Computed values

Calculations on cubic Rb2SnBr6 (in the unit cell of K2SnBr6) with PET-OMat-S+D3(BJ) (machine-learned potential) yield a shear modulus (Hill average) of 7.75 GPa, a Young's modulus (Hill average) of 20.16 GPa, an elastic constant C11 of 23.15 GPa, an elastic constant C12 of 13.70 GPa, an elastic constant C44 of 10.79 GPa and a Poisson's ratio (Hill average) of 0.301. Measurements on unstrained Rb2SnBr6 (Fm-3m) find a C11 of 19 GPa (Brillouin scattering / ultrasonics), a C12 of 10.4 GPa (Brillouin scattering / ultrasonics) and a C44 of 8.4 GPa (Brillouin scattering / ultrasonics).
With DFT-LDA, we obtain for cubic BaTiO3 (Pm-3m) a shear modulus (Hill average) of 124.7 GPa, a Young's modulus (Hill average) of 308.2 GPa, an elastic constant C11 of 344.4 GPa, an elastic constant C12 of 118.8 GPa and an elastic constant C44 of 133.4 GPa. As measured, it has a Young's modulus of 120 GPa (cubic, ceramic, above Tc), a C11 of 214 GPa (cubic), a C12 of 140 GPa (cubic) and a C44 of 119 GPa (cubic). As measured, BaTiO3 (tetragonal, P4mm) has a shear modulus of 67 GPa (293 K, polycrystal average from single-crystal data).
Calculations on CoNi2Fe (I-4m2) with PET-OMat-S (machine-learned potential) yield a shear modulus (Hill average) of 85.63 GPa, a Young's modulus (Hill average) of 221.6 GPa, an elastic constant C11 of 244.4 GPa, an elastic constant C12 of 137.0 GPa, an elastic constant C13 of 153.9 GPa and an elastic constant C33 of 234.6 GPa.
Calculations on ordered AlAs0.5Sb0.5 (P4/mmm) with PET-MAD-S 1.6 (machine-learned potential) yield a shear modulus (Hill average) of 34.21 GPa, a Young's modulus (Hill average) of 88.97 GPa, an elastic constant C11 of 118.7 GPa, an elastic constant C12 of 67.93 GPa, an elastic constant C13 of 36.07 GPa and an elastic constant C33 of 150.3 GPa.
With PET-OMat-S (machine-learned potential), we obtain for Mo6PtAl (Pm-3) a shear modulus (Hill average) of 87.93 GPa, a Young's modulus (Hill average) of 232.6 GPa, an elastic constant C11 of 370.2 GPa, an elastic constant C12 of 143.1 GPa and an elastic constant C44 of 74.05 GPa.
Calculations on In3P2As (C2221) with GFN1-xTB (tight binding) yield a shear modulus (Hill average) of 21.19 GPa, a Young's modulus (Hill average) of 57.11 GPa, a highest zone-centre vibration of the computed cell of 339.7 cm⁻¹, an energy relative to the C222 order of -0.514 meV/atom, a Poisson's ratio (Hill average) of 0.347 and a Vickers hardness (empirical estimate) of 3.200 GPa.
Calculations on Cd5ZnS5Se (P2) with Stillinger-Weber (force field) yield a shear modulus (Hill average) of 37.70 GPa, a Young's modulus (Hill average) of 94.10 GPa, a Poisson's ratio (Hill average) of 0.248, a longitudinal speed of sound in a polycrystal of 4.786 km/s, a transverse speed of sound in a polycrystal of 2.770 km/s and an elastic Debye temperature of 315.5 K.
Calculations on MgCd2SSe2 (Imm2) with DFT (PBE) yield a shear modulus (Hill average) of 16.43 GPa and a Young's modulus (Hill average) of 44.27 GPa.